Simulation summary

PBEsol run on WReO6 [Pmma], on the lattice of WMoO6 finished: density of states within about 0.4 eV of the Fermi energy = 0.137 states/eV per atom
PET-MAD-S 1.6 (machine-learned potential) run on ZrSi₃Ge₄ [Cm] finished: lowest zone-center optical phonon frequency (negative if imaginary) = 84.99 1/cm
PBEsol run on Co₂Ga intermetallic [Cmmm] finished: volume per atom = 11.3 Å^3/atom
r2SCAN run on fcc Pt finished: density of states within about 0.2 eV of the Fermi energy = 1.790 states/eV per atom, average electron speed at the Fermi level = 4.207 10⁵ m/s, isotropic shear modulus μ (Hill approximation) = 48.46 GPa, E_Hill = 137.1 GPa, elastic constant C11 = 318.1 GPa, elastic constant C12 = 239.5 GPa; vs expt.: shear modulus = 60.9 GPa (annealed), Young's modulus = 167 GPa (thin rod), C11 = 347 GPa (fcc), C12 = 245.8 GPa (single crystal, 300 K, inelastic X-ray scattering)
PBEsol run on Fe [Fm-3m] (remark: doubtful) finished: bulk modulus B_0 = 320 GPa; vs expt.: Fe (Im-3m): bulk modulus = 160 GPa (approximate)
PET-OMat-S (machine-learned potential) run on TaWCN [P6̄] finished: elastic constant C44 = 156.8 GPa, Poisson's ratio from the Hill-averaged bulk and shear moduli = 0.294, polycrystalline longitudinal elastic wave velocity v_l = 5.985 km s⁻¹, polycrystalline transverse sound velocity = 3.233 km s⁻¹, Debye temperature from elastic constants = 476.4 K
HSE06@PBE run on SeS₂ [C2], P = 2 GPa finished: calculated E_g = 1.75 eV
r2SCAN run on WMo₂ intermetallic [P3̄m1] finished: lowest zone-center optical phonon frequency (negative if imaginary) = 182.1 1/cm
PBE run on chromium molybdenum germanide (Cr₄MoGe₃) [I4/mcm] finished: largest local magnetic moment (spin contribution) = 1.820 μB
PET-OMAD-S (machine-learned potential) run on indium gallium nitride (InGaN₂) [P3m1], (0001) plane strained biaxially by -0.75% finished: lowest zone-center optical phonon frequency (negative if imaginary) = 99.81 1/cm
LDA run on B20 CoGe finished: polycrystalline longitudinal elastic wave velocity v_l = 5.870 km s⁻¹, polycrystalline transverse sound velocity = 3.188 km s⁻¹, Debye temperature from elastic constants = 465.8 K; vs expt.: Debye temperature = 403 K (calorimetric, T^3 term of the low-temperature heat capacity)
revPBE+U run on rhenium molybdenum oxide (Re₂MoO₉) [P4/mmm] finished: density of states within about 0.4 eV of the Fermi energy = 0.189 states/eV per atom
SevenNet-l3i5 (machine-learned potential) run on L10 NiFe, P = 10 GPa finished: volume per atom = 10.7 Å^3/atom; vs expt.: NiFe (P4/mmm) at ambient pressure: volume = 11.49 Å³/atom (diffraction)
HSE06@PBE run on h-BN [P6₃/mmc], uniaxial strain ∥ [11̄00]: -3% finished: calculated direct gap E_g,dir = 4.893 eV; vs expt.: BN (hexagonal (layered), P63/mmc): smallest direct gap = 6.42 eV (film, 300 K, photocurrent excitation spectroscopy)
PBE run on antifluorite Rb2S [Fm-3m], at 6 GPa (remark: without LO-TO splitting) finished: ω_max(Γ) = 206 1/cm
r2SCAN run on Th₅Bi₃ intermetallic [P6₃/mcm] finished: unit-cell parameter a = 9.576 Å, c-axis length = 6.494 Å, ρ = 11.51 g/cm3, avg. NN distance r_NN = 3.247 Å
LDA run on indium gallium nitride (In₂GaN₃) [P3̄m1], (101̄0) plane strained biaxially by +2.25% finished: c-axis length = 7.956 Å, ρ = 8.171 g/cm3, avg. NN distance r_NN = 2.166 Å, shortest Ga–neighbor distance in the first coordination shell = 2.064 Å, longest Ga bond length in the first coordination shell = 2.241 Å, strain component in the direction normal to (101̄0) = -1.544 %
PBE0@PBE run on molybdenum sulfide (MoS₂), 2D slab, using the MoSe₂ cell parameters finished: ionisation energy = 6.28 eV
PET-OMat-S (machine-learned potential) run on VWN2 [Pmm2], -1.6% uniaxial strain along [001] finished: strain-induced change in total energy = 4.279 meV/atom, uniaxial stress σ (positive in tension) = -8.929 GPa
PBE run on Cs4TiGeCl12 [R-3m] (remark: doubtful) finished: reciprocal of the direction-averaged inverse hole effective mass = 2.645 m_0
PBEsol run on CaSO₄ [Cmcm] finished: ρ = 2.727 g/cm3, avg. NN distance r_NN = 1.619 Å, unit-cell parameter a = 5.336 Å, lattice parameter b = 8.256 Å, c-axis length = 7.528 Å, average distance from the Ca site to its 6 nearest neighbors = 2.359 Å; vs expt.: density = 2.96 g/cm³ (orthorhombic, 298 K), a = 6.995, b = 6.245, c = 6.993 Å (diffraction, on the paper's own axes)
HSE06@PBE run on Cd3SeTe2 [P3m1], -1.2% uniaxial strain along [0001] finished: calculated direct gap E_g,dir = 1.107 eV
PBE run on lithium gold tantalum oxide (LiAuTa₂O₆) [R3] finished: formation enthalpy = -2.25 eV/atom
PET-OMAD-S (machine-learned potential) run on In₆N₅P [P3m1], (0001) plane strained biaxially by -1.6% finished: strain-induced change in total energy = 5.603 meV/atom, average in-plane stress (tensile positive) = -3.384 GPa
PBEsol run on SrAl2Te4 [I422], on the lattice of BaAl2Te4 finished: lowest zone-center optical phonon frequency (negative if imaginary) = 37.22 1/cm
PBE+D3(BJ) run on demicheleite-(Br) (BiSBr), uniaxial strain ∥ [010]: +3.6% finished: calculated E_g = 1.75 eV; vs expt.: unstrained BiSBr (SbSI type, Pnma): band gap = 1.88 eV
PET-OMat-S (machine-learned potential) run on CsCl-type CuZr, (111) plane strained biaxially by +2% finished: volume per atom = 17.8 Å^3/atom
PBEsol run on Mn₂SeTe [C222], +2% strain along the [001] axis, no transverse cell relaxation finished: avg. NN distance r_NN = 2.529 Å, shortest Te–neighbor distance in the first coordination shell = 2.664 Å, longest Te bond length in the first coordination shell = 2.664 Å
PBE run on zirconium oxide (ZrO₂) [P4₂/nmc], (100) plane strained biaxially by -4.5% finished: lowest zone-center optical phonon frequency (negative if imaginary) = -47.07 1/cm, orientationally averaged electronic relative permittivity ε_r,∞ = 5.615, n_avg (long-wavelength limit, mean over directions) = 2.370; vs expt.: ZrO2 (tetragonal, P42/nmc): refractive index = 2.05 (film, visible region, approximate); unstrained ZrO2 (tetragonal, P42/nmc): electronic permittivity = 4.9 (average over directions)
HSE06 run on palladium bromide (PdBr₂), 2D slab, using the NiBr₂ cell parameters (remark: doubtful: this k-mesh is coarse for a metal) finished: work function = 5.70 eV
optB88-vdW run on Mg2OsH6 [Fm-3m], +2% biaxial strain in the (111) plane (remark: without LO-TO splitting) finished: ω_max(Γ) = 2067 1/cm
CHGNet 0.3.0 (machine-learned potential) run on spinel-type Fe₂AlO₄, (111) plane strained biaxially by -0.75% finished: volume per atom = 10.5 Å^3/atom